First-principles data

In the lab, C5H5Br2N (Pca21) at ambient pressure shows a volume of 13.58 Å³/atom (297 K, diffraction). vdW-DF-C09 predicts that orthorhombic C5H5Br2N (space group Pca21, #29) (at 3 GPa) (remark: doubtful: it relaxed to a cell whose proportions differ from the given one's by over 8%) has a volume per atom of 11.0 Å³/atom. r2SCAN predicts that orthorhombic Ge11Pb (space group C222, #21) has a volume per atom of 24.2 Å³/atom. r2SCAN gives orthorhombic N3PZn2 (space group Cmc21, #36) a volume per atom of 10.4 Å³/atom. PBEsol predicts that rhombohedral As2BIn (space group R3m, #160) has a volume per atom of 20.4 Å³/atom. r2SCAN+rVV10 predicts that Nb3Cr2Mo3 (space group Immm) has a volume per atom of 15.3 Å³/atom. rev-vdW-DF2 predicts that rhombohedral GeSb2Te4 (space group R3m, #160) (-1.2% uniaxial strain along [11-20]) has a volume per atom of 31.5 Å³/atom. PBEsol predicts that orthorhombic CoPtSn8 (space group C222, #21) has a volume per atom of 22.4 Å³/atom. PBEsol gives Au2AlBSe4 (space group I-4) a volume per atom of 21.1 Å³/atom. r2SCAN predicts that tetragonal ordered ScZr0.5Ti0.5Co2 (space group P4/mmm, #123) (+3.6% biaxial strain in the (100) plane) (remark: doubtful) has a volume per atom of 15.9 Å³/atom. rMS-RPBEl predicts that tetragonal GaMo6Sn (space group P4/mmm, #123) has a volume per atom of 15.9 Å³/atom. PBEsol gives BaMn2In2 (space group I4/mmm) a volume per atom of 24.9 Å³/atom. PBEsol gives tetragonal Ni2PdRhSi2 (space group P4mm, #99) a volume per atom of 12.2 Å³/atom. MS-B86bl predicts that NdCu2GeP (space group I4mm) has a volume per atom of 16.5 Å³/atom. PBEsol predicts that K2TaAlO6 (space group Fm-3m) has a volume per atom of 11.9 Å³/atom. PET-OMat-S+D3(BJ) (machine-learned potential) gives rhombohedral NiPtSi2Ti2 (space group R3m, #160) (+1.2% uniaxial strain along [11-20]) a volume per atom of 15.4 Å³/atom. r2SCAN gives In3Al2Sb3As2 (space group Cm) (+2% biaxial strain in the (001) plane) a volume per atom of 30.5 Å³/atom.